Simulation summary

Q: What does GFN1-xTB (tight binding) give for WZ indium monophosphide?
A: The isotropic shear modulus μ (Hill approximation) is 25.63 GPa, the modulus of elasticity (Hill average) is 68.27 GPa, the energy relative to zinc blende is 12.61 meV atom⁻¹, the Hill-averaged Poisson ratio is 0.332, the empirical Vickers hardness estimate is 3.870 GPa and the polycrystalline longitudinal sound velocity is 4.742 km s⁻¹.
When InP (F-43m) is measured, the shear modulus is 34 GPa, the Young's modulus is 86 GPa, the Poisson's ratio is 0.36, the microindentation hardness is 4.1 GPa and the longitudinal speed of sound is 5.13 km/s.

Task: estimate the GGA-PBEsol result for ScCu<sub>2</sub> (space group No. 139) (5 GPa).
Answer: density of states within about 0.2 eV of the Fermi energy 0.378 states/eV per atom, mean Fermi speed 5.069 10⁵ m/s and T<sub>m</sub> 1247 K
In the lab, ScCu2 (I4/mmm) at ambient pressure shows a melting point of 1263 K.

Task: estimate the GW (G0W0@PBE) result for InBAl<sub>2</sub>N<sub>4</sub> (space group No. 156).
Answer: computed minimum vertical band gap 2.150 eV

Q: What does DFT-LDA give for GaAlN<sub>2</sub> (space group No. 160) (+0.75% [11-20] uniaxial strain)?
A: The computed E<sub>gap</sub> is 2.71 eV.

Q: What does PBE+D3(BJ) give for Janus PtSSe (space group No. 156) ((0001) biaxial strain, ε = +0.8%)?
A: The strain energy E<sub>s</sub> is 1.569 meV atom⁻¹ and the avg. in-plane stress (+ = tension) is 1.733 GPa.

Q: What does GGA-PBE give for YScInN<sub>3</sub> (space group No. 156) (+1.5% shear, axes [11-20] and [1-100]) (remark: doubtful)?
A: The hole eff. mass (directional harmonic avg.) is 0.473 m_e.

Q: What does GGA-PBEsol give for rocksalt zirconium(IV) carbide (+3% [001] uniaxial strain)?
A: The density of states within about 0.2 eV of the Fermi energy is 0.157 states/eV per atom and the mean Fermi speed is 5.474 10⁵ m/s.

Task: estimate the r2SCAN meta-GGA result for Ga<sub>4</sub>P<sub>2</sub>AsSb (space group No. 111) (remark: doubtful: it includes the strain energy of another functional's geometry).
Answer: enthalpy of formation -0.37 eV/atom

Q: What does RPBE give for SrIr2 (space group Fd-3m)?
A: The computed E<sub>gap</sub> is 0.00 eV.
As measured, it has a band gap of 0 eV (Laves, a metal, no gap).

Task: estimate the HSE06 hybrid DFT result for NiPS<sub>3</sub> (nickel hexathiohypodiphosphate) (space group No. 12) ((001) biaxial strain, ε = +0.5%).
Answer: total magnetic moment per atom 0.00 μB/atom

Task: estimate the GGA-PBEsol result for AgO (silver monoxide) (space group No. 131).
Answer: unit-cell edge length a 3.227 Å, c-axis lattice parameter 5.477 Å, ρ<sub>calc</sub> 7.214 g cm⁻³ and avg. NN distance r<sub>NN</sub> 2.116 Å
Measurements on AgO (P21/c) find a density of 7.483 g/cm³ (298 K).

Q: What does GGA-PBEsol give for Au<sub>6</sub>CSi<sub>2</sub> (space group No. 189) (8 GPa)?
A: The unit-cell edge length a is 7.529 Å, the c-axis lattice parameter is 2.767 Å, the ρ<sub>calc</sub> is 15.28 g cm⁻³, the avg. NN distance r<sub>NN</sub> is 2.444 Å, the min. C–1NN distance is 2.226 Å and the distance from C to its farthest first-shell neighbor is 2.226 Å.